Calculated properties

Mn2Zr2CSn2 in I4/mmm
functional: HSEsol
calculated band gap: 0.00 eV

NiRh$_5$ in Cmmm
functional: BEEF-vdW
volume: 13.8 Å³ per atom

Ni$_7$Fe$_6$V in P4/mmm, pressurized to 1.5 GPa
functional: r2SCAN
volume: 11.1 Å³ per atom

Mn2RhAuSb2 in P-4m2
functional: mBEEF
volume: 19.9 Å³ per atom

rhombohedral NaYIn₂I₆ in R3
functional: SevenNet-l3i5 (machine-learned potential)
volume: 45.6 Å³ per atom

Mg2Y3In in P-3m1
functional: PET-OMat-S (machine-learned potential)
elastic constant C44: 24.39 GPa
Poisson's ratio (Hill average): 0.251
longitudinal speed of sound in a polycrystal: 4.373 km/s
transverse speed of sound in a polycrystal: 2.523 km/s
elastic Debye temperature: 278.0 K

Ni$_3$Pd$_3$Fe$_2$ in Pm, +1.5% (001) biaxial strain, out-of-plane dimension fixed
functional: PBEsol
remark: doubtful
energy relative to the unstrained cell: 7.663 meV/atom

InCuAu$_2$ in P4/mmm
functional: r2SCAN
density of states within about 0.2 eV of the Fermi level: 0.274 states/eV per atom
mean Fermi velocity: 12.17 10⁵ m/s
energy relative to the Pmmn structure: 28.95 meV/atom

SnCu$_2$Mn in I4/mmm
functional: BLYP
remark: not the ground state; doubtful: it includes the strain energy of another functional's geometry
formation energy: 0.25 eV per atom

MgVF6 in Fm-3m
functional: PBEsol
density of states within about 0.2 eV of the Fermi level: 0.891 states/eV per atom
spin polarisation near the Fermi level: 100 %
largest spin moment on one atom: 0.963 μB

Ga$_2$AgCuTa$_4$ in Pm
functional: PET-OMat-S (machine-learned potential)
lowest optical phonon at the zone centre (negative if imaginary): 58.89 cm⁻¹

K$_2$CsAsO$_4$ in I$\bar{4}$2m
functional: HSE06
calculated smallest direct gap: 5.218 eV
hole mass (harmonic mean over directions): 3.732 m_e

Cu$_4$Ru$_2$NbTa in Pmm2, ε_[001] = -2%, uniaxial
functional: r2SCAN
density of states within about 0.2 eV of the Fermi level: 0.631 states/eV per atom
energy relative to the unstrained cell: 2.074 meV/atom
uniaxial stress, positive in tension: -2.476 GPa

ReMoSe$_2$Te$_2$ in P$\bar{6}$m2
functional: LDA
density of states within about 0.2 eV of the Fermi level: 0.503 states/eV per atom

MnRuRhGa in R3m, at 6 GPa
functional: HSE06
density of states within about 0.4 eV of the Fermi level: 0.310 states/eV per atom
largest spin moment on one atom: 3.974 μB

ordered W$_{0.125}$Mo$_{0.875}$ in Fm$\bar{3}$m
functional: PBEsol
lowest optical phonon at the zone centre (negative if imaginary): 19.80 cm⁻¹

WPt2Se3Te3 in Cm, at 4 GPa
functional: HSE06
calculated band gap: 0.00 eV

AgCuAl$_2$O$_4$ in P$\bar{6}$m2
functional: B3PW91
calculated band gap: 2.80 eV

C$_9$H$_8$BrNO in P$\bar{1}$
functional: r2SCAN+D3(BJ)
hole mass (harmonic mean over directions): 3.262 m_e

zincblende BeSe
functional: HSE06
calculated band gap: 3.49 eV
measured: band gap = 4.0 eV

CoCuCl$_3$Br in P1
functional: PBEsol
density: 3.420 g/cm³
mean distance to the nearest neighbour: 2.208 Å
lattice constant a: 5.427 Å
lattice constant b: 5.477 Å
lattice constant c: 6.292 Å
mean distance from the Co site to its 4 nearest neighbours: 2.208 Å

NiCu2 in Cmmm, on the lattice of NiAu2
functional: AM05
density of states within about 0.2 eV of the Fermi level: 1.234 states/eV per atom

Ni$_4$PdCo$_2$Pt in Pmmm, ε_[100] = -0.5%, uniaxial
functional: PBEsol
lattice constant a: 3.569 Å
lattice constant b: 3.616 Å
lattice constant c: 7.191 Å
density: 11.71 g/cm³
mean distance to the nearest neighbour: 2.532 Å
shortest distance from Ni to its first shell of neighbours: 2.530 Å

IF$_5$ in Cmc2$_1$, pressurized to 1 GPa
functional: HSE06+D3
lattice constant a: 6.451 Å
lattice constant b: 6.970 Å
lattice constant c: 8.361 Å
density: 3.920 g/cm³
mean distance to the nearest neighbour: 1.862 Å
shortest distance from I to its first shell of neighbours: 1.815 Å
measured: IF5 (C2/c) at ambient pressure: density = 3.678 g/cm³ (273.15 K)

Sn$_3$Ag$_2$CuY$_3$ in P$\bar{6}$2m
functional: PBEsol
calculated band gap: 0.00 eV

8H-SiC, under +5.4% shear between [11$\bar{2}$0] and [1$\bar{1}$00]
functional: CAM-B3LYP
onset of strong absorption (10 per μm): 8.552 eV
reflectance at 589 nm: 14.25 %
refractive index at 589 nm: 2.213
extinction coefficient at 589 nm: 0.000
refractive index at 193 nm: 2.528
extinction coefficient at 193 nm: 0.000
measured: unstrained SiC (wurtzite, P63mc): refractive index = 2.648 (at 589.5 nm)

SrIn2O4 in Ama2, +1.5% biaxial strain in the (001) plane, other dimensions held
functional: r2SCAN-L
hole mass (harmonic mean over directions): 1.313 m_e

CrB-type MoB, biaxially strained by +1% in the (100) plane
functional: r2SCAN
volume: 10.4 Å³ per atom
measured: unstrained MoB (I41/amd): volume = 10.23 Å³/atom (diffraction)

CuPt$_5$Si in P4/mmm
functional: PBEsol
volume: 14.8 Å³ per atom

LiSb$_3$O$_4$Br$_2$ in Amm2, biaxially strained by +2% in the (100) plane
functional: HSE06
lattice constant a: 5.310 Å
lattice constant b: 5.443 Å
lattice constant c: 12.63 Å
density: 5.423 g/cm³
mean distance to the nearest neighbour: 2.350 Å
shortest distance from Br to its first shell of neighbours: 3.222 Å

Hf$_3$GeO in Cmcm, ε_[100] = -1.2%, uniaxial
functional: mBEEF
calculated band gap: 0.00 eV

PtCoFe$_9$Mn in I4/mmm, 100% unlike-species pairs, I4/mmm ordering
functional: r2SCAN
density: 9.185 g/cm³
mean distance to the nearest neighbour: 2.496 Å
lattice constant a: 5.817 Å
lattice constant c: 17.34 Å